Q: What does SevenNet-l3i5 (machine-learned potential) give for phosphorus replacing oxygen (P_O) in rock-salt MgO (1/16 substitution)?
A: The substitution energy is 7.32 eV.

Task: estimate the PET-OMat-S (machine-learned potential) result for ordered ScAs0.25P0.75 in Pm-3m.
Answer: shear modulus (Hill average) 57.38 GPa, Young's modulus (Hill average) 142.7 GPa, highest zone-centre vibration of the computed cell 290.0 cm⁻¹, energy of mixing from ScAs and ScP in the Fm-3m structure 9.342 meV/atom, Poisson's ratio (Hill average) 0.243 and longitudinal speed of sound in a polycrystal 6.723 km/s

Task: estimate the PBE0@PBE result for a CaCd2P2(11-20) slab in P-3m1 (8.6 Å thick film).
Answer: ionization potential 5.02 eV

Q: What does GGA-PBEsol give for W3MoN4 in Cm?
A: The density of states within about 0.4 eV of the Fermi level is 0.530 states/eV per atom.

Task: estimate the r²SCAN result for a (101) film of CoSn2 (about 8 Å thick).
Answer: work function 4.37 eV

Q: What does r²SCAN give for a Ti2HfCN2(0 1 0) slab in Immm (4.4 Å thick film)?
A: The mean distance to the nearest neighbour is 2.114 Å, the distance between the film's outermost nuclei is 2.260 Å and the shortest distance between two atoms is 2.090 Å.

Q: What does PBE+D3(BJ) give for an isolated sheet of LuOBiS2 in P4/nmm (2 layers thick)?
A: The ionization potential is 4.89 eV.

Q: What does rVV10 give for a rock-salt TiN(1 1 0) slab (6.0 Å thick film)?
A: The density of states within about 0.2 eV of the Fermi level is 0.579 states/eV per atom.

Q: What does HSE give for a HfSiO4(1 0 0) slab in P-42_1m (4.5 Å thick film)?
A: The ionization potential is 9.33 eV.

Task: estimate the PET-OMat-S (machine-learned potential) result for an isolated sheet of ordered TaTe0.5S1.5 (remark: doubtful: the cell and its end members may not have kept one structure).
Answer: energy of mixing from TaS2 and TaTe2 as such sheets -7.738 meV/atom

Q: What does DFT-LDA give for a neutral nitrogen interstitial (N_i) in Ge2SiN4 in Cc (28-site supercell)?
A: The net spin moment of the cell is 0.992 μB and the largest spin moment on one atom is 0.170 μB.

In the lab, Y2O3 (Ia-3) shows a formation enthalpy of -1906.7 kJ/mol.
Task: estimate the GGA-PBEsol result for A-type Y2O3 in P-3m1.
Answer: energy of formation -3.65 eV per atom

Q: What does r2SCAN+rVV10 give for a Fe2PtPd(1 0 0) slab in I4/mmm (3.8 Å thick film) (remark: doubtful: it includes the strain energy of another functional's geometry)?
A: The surface energy is 2.29 J/m².

Task: estimate the HSE06@PBE result for an ordered GaP0.25As0.75(0 1 0) slab in Cm (8.0 Å thick film).
Answer: ionization potential 5.43 eV

Measurements on Sn (Fd-3m) find a volume of 34.19 Å³/atom (diffraction).
Task: estimate the r²SCAN result for alpha-Sn.
Answer: volume 35.4 Å³ per atom

Task: estimate the MACE-MPA-0 (machine-learned potential) result for a neutral hafnium-site vacancy (V_Hf) (next to 2 C and 4 N) in Hf3ZrCN3 in I4mm (relative to the pure elements, supercell of 32 atoms).
Answer: defect formation energy 3.77 eV